DFT results

When AlInSe3 (C2/m, no. 12) (+4.5% uniaxial strain along [100]) is calculated with PBEsol, the lattice constant a is 17.07 Å, the lattice constant b is 3.878 Å, the lattice constant c is 7.540 Å, the density is 5.179 g/cm³, the mean distance to the nearest neighbour is 2.556 Å and the shortest distance from In to its first shell of neighbours is 2.549 Å.
When VNbO5 (Cm, no. 8) (+0.8% biaxial strain in the (001) plane) is calculated with PBEsol, the lattice constant a is 12.40 Å, the lattice constant b is 3.730 Å, the lattice constant c is 3.952 Å, the density is 4.068 g/cm³, the mean distance to the nearest neighbour is 1.775 Å and the shortest distance from Nb to its first shell of neighbours is 1.790 Å.
When AlBN2 (P3m1, no. 156) (+1.5% biaxial strain in the (0001) plane) is calculated with PBEsol, the lattice constant a is 2.894 Å, the lattice constant c is 4.640 Å, the density is 3.247 g/cm³, the mean distance to the nearest neighbour is 1.650 Å, the shortest distance from B to its first shell of neighbours is 1.517 Å and the longest distance from B to its first shell of neighbours is 1.517 Å.
When RhVCoO4 (Imma, no. 74) is calculated with PBE+U, the lattice constant a is 6.028 Å, the lattice constant b is 6.156 Å and the lattice constant c is 8.451 Å.
We ran PBEsol on Fe3Co3Zn2C2 (P4mm) (-1% biaxial strain in the (001) plane) and found that its lattice constant a is 3.669 Å, its lattice constant c is 7.456 Å, its density is 8.256 g/cm³, its mean distance to the nearest neighbour is 1.991 Å, its shortest distance from C to its first shell of neighbours is 1.835 Å and its longest distance from C to its first shell of neighbours is 1.874 Å.
We ran PBEsol on BiLiO3 (R-3, no. 148) and found that its lattice constant a is 5.467 Å, its lattice constant c is 14.43 Å, its density is 7.042 g/cm³ and its mean distance to the nearest neighbour is 2.098 Å.
When Cu9GdMg2 (P63/mmc, no. 194) is calculated with PBE+U, the lattice constant a is 5.048 Å and the lattice constant c is 16.23 Å. Experiment gives Cu9GdMg2 (P63/mmc) a = 5.02, c = 16.21 Å (hexagonal, ordered CeNi3-derived, 300 K, powder x-ray diffraction).
When Al2Sc3N5 (R-3m, no. 166) is calculated with PBEsol, the lattice constant a is 3.058 Å, the lattice constant c is 37.11 Å, the density is 4.291 g/cm³, the mean distance to the nearest neighbour is 2.136 Å, the shortest distance from Sc to its first shell of neighbours is 2.196 Å and the longest distance from Sc to its first shell of neighbours is 2.199 Å.
We ran PBEsol on ZrCe3O8 (C2/c, no. 15) (+1.2% biaxial strain in the (010) plane) and found that its lattice constant a is 10.76 Å, its lattice constant b is 10.64 Å, its lattice constant c is 5.408 Å, its density is 6.861 g/cm³, its mean distance to the nearest neighbour is 2.194 Å and its shortest distance from O to its first shell of neighbours is 2.082 Å.
When VTi2TaSi4 (Pmm2, no. 25) (at 16 GPa) is calculated with PBEsol, the lattice constant a is 3.392 Å, the lattice constant b is 7.413 Å, the lattice constant c is 4.150 Å, the density is 7.001 g/cm³, the mean distance to the nearest neighbour is 2.503 Å and the shortest distance from Si to its first shell of neighbours is 2.489 Å.
We ran PBEsol on GaTi2SeS2 (C2, no. 5) (+1.2% uniaxial strain along [010]) and found that its lattice constant a is 7.465 Å, its lattice constant b is 6.003 Å, its lattice constant c is 4.630 Å, its density is 5.234 g/cm³, its mean distance to the nearest neighbour is 2.468 Å and its shortest distance from Ga to its first shell of neighbours is 2.461 Å.
We ran r2SCAN on Nb3TiO8 (Immm, no. 71) and found that its lattice constant a is 5.940 Å, its lattice constant b is 6.728 Å, its lattice constant c is 6.878 Å, its density is 5.493 g/cm³, its mean distance to the nearest neighbour is 1.978 Å and its shortest distance from Ti to its first shell of neighbours is 1.924 Å.
When MnP-type PtGe is calculated with LDA, the lattice constant a is 5.699 Å, the lattice constant b is 3.670 Å, the lattice constant c is 6.049 Å, the density is 14.05 g/cm³, the mean distance to the nearest neighbour is 2.467 Å and the shortest distance from Pt to its first shell of neighbours is 2.467 Å. In the lab, it shows a = 5.75, b = 3.72, c = 6.11 Å (powder, X-ray diffraction, on the paper's own axes).
When Ba2ZrTiO6 (P4/mmm) is calculated with r2SCAN, the lattice constant a is 5.784 Å, the lattice constant c is 4.127 Å, the density is 6.130 g/cm³ and the mean distance to the nearest neighbour is 2.187 Å.
We ran PBE on CuAuCo (P3m1, no. 156) (at 5 GPa) and found that its lattice constant a is 2.713 Å, its lattice constant c is 12.77 Å, its density is 13.03 g/cm³, its mean distance to the nearest neighbour is 2.563 Å, its shortest distance from Cu to its first shell of neighbours is 2.488 Å and its longest distance from Cu to its first shell of neighbours is 2.731 Å.
We ran PBE on Ni2GeSi (Pmn21, no. 31) (-2% uniaxial strain along [100]) and found that its lattice constant a is 3.324 Å, its lattice constant b is 5.391 Å, its lattice constant c is 5.778 Å, its density is 6.997 g/cm³, its mean distance to the nearest neighbour is 2.325 Å and its shortest distance from Ge to its first shell of neighbours is 2.371 Å.
When MnInAlO4 (Imma) is calculated with PBE+U, the lattice constant a is 6.007 Å, the lattice constant b is 6.315 Å and the lattice constant c is 8.800 Å.
When PtIr2TiSi4 (Pm, no. 6) (-3% uniaxial strain along [010]) is calculated with r2SCAN, the lattice constant a is 5.811 Å, the lattice constant b is 3.573 Å, the lattice constant c is 6.116 Å, the density is 10.07 g/cm³, the mean distance to the nearest neighbour is 2.412 Å and the shortest distance from Ti to its first shell of neighbours is 2.582 Å.
When CuI (P3m1) (+1% biaxial strain in the (0001) plane) is calculated with r2SCAN+D3(BJ), the lattice constant a is 4.138 Å, the lattice constant c is 21.41 Å, the density is 5.978 g/cm³, the mean distance to the nearest neighbour is 2.579 Å, the shortest distance from I to its first shell of neighbours is 2.575 Å and the longest distance from I to its first shell of neighbours is 2.674 Å. As measured, unstrained CuI (marshite, F-43m) has a density of 5.71 g/cm³ (X-ray density from cell).
When sibirskite (CaHBO3) (+1% biaxial strain in the (001) plane) is calculated with PBE, the lattice constant a is 3.631 Å, the lattice constant b is 9.694 Å, the lattice constant c is 8.095 Å, the density is 2.504 g/cm³, the mean distance to the nearest neighbour is 1.423 Å and the shortest distance from Ca to its first shell of neighbours is 2.359 Å. In the lab, CaHBO3 (P21/c) shows a = 3.567 Å (X-ray diffraction, on the paper's own axes).
We ran PBEsol on cubic BaSnO3 (Pm-3m) (started as Pm-3m) and found that its lattice constant a is 4.135 Å, its density is 7.141 g/cm³, its mean distance to the nearest neighbour is 2.239 Å and its shortest distance from Sn to another atom is 2.067 Å. In experiments on it, a = 4.118 Å (powder X-ray diffraction) and the density is 7.24 g/cm³.
When Sn2Ge2SeTe3 (Pm, no. 6) (+0.5% biaxial strain in the (001) plane) is calculated with r2SCAN+rVV10 (remark: doubtful: two programs disagree under rev-vdW-DF2), the lattice constant a is 4.711 Å.
When YbGeP2 (P3m1, no. 156) is calculated with PBEsol, the lattice constant a is 4.401 Å, the lattice constant c is 5.646 Å, the density is 5.393 g/cm³, the mean distance to the nearest neighbour is 2.486 Å, the shortest distance from P to its first shell of neighbours is 2.315 Å and the longest distance from P to its first shell of neighbours is 2.878 Å.
We ran PBEsol on ZnCdSe2 (P3m1, no. 156) (at 6 GPa) and found that its lattice constant a is 3.994 Å, its lattice constant c is 6.693 Å, its density is 6.028 g/cm³ and its mean distance to the nearest neighbour is 2.425 Å.